Task: estimate the DFT-PBEsol result for SmSF (No. 129) (at 4 GPa).
Answer: cell volume per atom 16 Å³ per atom
Experimentally, SmSF (P4/nmm) at ambient pressure has a volume of 17.29 Å³/atom (diffraction).